DFT results

Calculations on TcPd6Au [C2/m] with GGA-PBEsol yield a bulk modulus of 218 GPa.
With r2SCAN+rVV10, we obtain for K3YIr2Te6 [C2/m] a magnetic moment of 0.00 μB/atom.
With a hybrid's calculation of manganese's light (HSE06 ΔSCF on r2SCAN+U's structure, scaled to measurement), we obtain for LiZn2AlO4 [Pmn21] an energy of Mn²⁺'s emission of 2.35 eV.
With r2SCAN+rVV10, we obtain for Cs3AuI2 [Amm2] a holes' least distance to the next band, among the states near their edge of 0.99 eV, a hole mass in the lightest direction of 1.20 mₑ, a distance from the holes' edge to the other spin's of 0.00 eV and a holes' distance to the next band at their edge of 1.11 eV.
With r2SCAN+rVV10, we obtain for the (0001) surface of pure-silica chabazite (SiO2) a surface energy of 0.68 J/m2. Experimentally, SiO2 (amorphous) has a mean surface energy of 0.26 J/m² (siloxane (Si-O-Si) surface).
With r²SCAN, we obtain for Nd2WO6 [I41/acd] a volume of 14.3 Å³/atom. As measured, Nd2WO6 (C2/c) has a volume of 13.86 Å³/atom (diffraction).
Calculations on Lu8Hf6O23 [P1] with r²SCAN yield a formation energy of -3.77 eV/atom.
Calculations on Mg2BiI [I-42d] with r2SCAN+rVV10 yield a density of 4.35 g/cm³, an energy above competing phases of 154 meV/atom and a cohesive energy of 2.39 eV/atom.
With r2SCAN+U, we obtain for WO3(201) surface [P212121] (on: cation) an adsorption energy of H2O on a metal or metalloid ion of -1.31 eV, an adsorption energy of NH3 on a metal or metalloid ion of -1.71 eV and an adsorption energy of H2O on a metal or metalloid ion less that of NH3 of 0.39 eV.
Calculations on Sc3WRe5(01-18) surface [R-3m] with r²SCAN yield a surface energy of 2.88 J/m2.
Calculations on Os3Ir7Al11 [R3m] with r²SCAN yield a formation energy of -0.87 eV/atom.
Calculations on GeF4 [Cmce] with r²SCAN yield a magnetic moment of 0.00 μB/atom.
Calculations on Pt10Ag7GaB2 [Cm] with r²SCAN yield a formation energy of -0.14 eV/atom.
Calculations on the (10-11) surface of Ca4Al6O12(O2) [R3m] with r²SCAN (remark: may be polar) yield a surface energy of 1.49 J/m2.
Calculations on the (100) surface of Zr3AlGe2Si3 [Fdd2] with r²SCAN yield a work function of 3.43 eV.
Calculations on ordered W1.5Mo1.5ReSi8 [Pmmm] with r²SCAN yield a volume of 13.3 Å³/atom.
Calculations on YNi4Zn [Cmmm] with r²SCAN yield a formation energy of -0.35 eV/atom.
With r²SCAN, we obtain for In2Ge2S5 [Pna21] a density of 3.75 g/cm³, an energy above competing phases of 75 meV/atom and a cohesive energy of 3.52 eV/atom.
Calculations on FrLi2Al6Sb3Te6(001) surface [P-4m2] with HSE06, as a correction to r2SCAN+rVV10 yield an ionisation energy by HSE06 of 1.97 eV and an electron affinity by HSE06 of 0.21 eV.
With r2SCAN+rVV10, we obtain for Rb3Ta3W13S32 [P-6] a shear modulus of 23 GPa and a Young's modulus of 59 GPa.
With r2SCAN+rVV10, we obtain for Ba3LaSb2 [Immm] a density of 5.44 g/cm³, an energy above competing phases of 67 meV/atom, a cohesive energy of 3.79 eV/atom and a states at Fermi level of 0.30 per eV per atom.
With r²SCAN, we obtain for Ba3Ir2Ga3 [Cmcm] a magnetic moment of 0.00 μB/atom.
With r²SCAN, we obtain for In2Ru2O7 [Fd-3m] a computed band gap of 0.24 eV.
With HSE, we obtain for Tl4Ti3O8 [P-3m1] a computed least direct gap of 2.80 eV and a computed band gap with spin-orbit coupling of 2.67 eV.